AlK2NaP2 (No. 72) by WC -> calculated maximum gap around the Fermi energy 1.526 eV, calculated gap between the highest occupied and lowest unoccupied levels 1.526 eV
AlBa2GaPd6 (No. 148) by PET-OMat-S (machine-learned potential) -> formation energy from the elements -0.61 eV per atom
half-Heusler CuMgSb (No. 216) by PET-OMat-S (machine-learned potential) -> formation energy from the elements -0.26 eV per atom
L12 Ir3Ti (No. 221), In atom occupying an Ir lattice site (In_Ir), 1 out of 24 by AM05 -> DOS within ~0.4 eV of EF 0.691 states/eV per atom
(100)-oriented O2Pr2Te surface (No. 139), 5.9 Å thick film by DFT (PBEsol) -> surface energy 1.14 J/m2
SrZnO2 (Pna21), (010) surface, 10.8 Å film by hybrid DFT (HSE06) -> calculated minimum direct band gap 3.490 eV; vs observed: SrZnO2 (Pnma): band gap = 3.95 eV (nanostructure, optical absorption edge)
MnNNi2Pt (No. 123), Fe atom occupying a Mn lattice site (Fe_Mn), 1 out of 8 by DFT (PBEsol) (remark: doubtful: it relaxed to a cell whose proportions differ from the given one's by over 8%) -> ΔE_sub 0.48 eV
Cu2GeHgSe2Te2 (No. 5) by DFT (r2SCAN) -> lattice parameter along the a axis 12.91 Å, cell parameter along the b axis 5.997 Å, cell length c 5.983 Å
Al2C4Ti3W3 (No. 156), neutral C vacancy (V_C) (site 4 of 4), 48-atom cell, chemical potentials of the pure elements by DFT (r2SCAN) -> ΔEf 2.38 eV
(010)-oriented Ge2SiSn3 surface (No. 8), 8.6-Å-thick slab passivated with hydrogen by hybrid DFT (HSE06) (remark: doubtful: this k-mesh is coarse for a metal) -> EA 3.27 eV
Hf2S3Se3Zr (No. 146), vanadium atom occupying a Zr lattice site, 1 out of 4 by HISS (remark: doubtful) -> calculated maximum gap around the Fermi energy 1.329 eV
BaCa2MgSe4 (No. 63), Cl atom occupying a Se lattice site (Cl_Se) (next to 4 Ca), 1 out of 16 by hybrid DFT (HSE06) (remark: doubtful: it includes the strain energy of another functional's geometry) -> ΔE_sub 0.53 eV
(001)-oriented AlAu4 surface (No. 198), 10.4 Å thick film by hybrid DFT (HSE06) -> work function φ 4.84 eV
Cd5Se6Te2Zn3 (No. 160), Mg atom occupying a Zn lattice site (Mg_Zn) (site 1 of 3), 1 out of 9 by hybrid DFT (HSE06) -> calculated maximum gap around the Fermi energy 0.667 eV, calculated gap between the highest occupied and lowest unoccupied levels 0.667 eV
Nb2Ru3Al (P4/mmm), (110) surface, 8.8 Å film by WC (remark: doubtful: it includes the strain energy of another functional's geometry) -> surface energy 2.39 J/m2
CuMn2Se4 (No. 141), Pt atom occupying a Mn lattice site (Pt_Mn), 1 out of 8 by HSE12s -> net spin magnetization integrated over the cell 25 μ_B, max. atomic spin moment ms 4.336 μ_B